Computed values

As measured, Zr (Im-3m) has a volume of 23.72 Å³/atom (diffraction). DFT (PBEsol) gives face-centered cubic zirconium a mean atomic volume of 22 Å³/atom.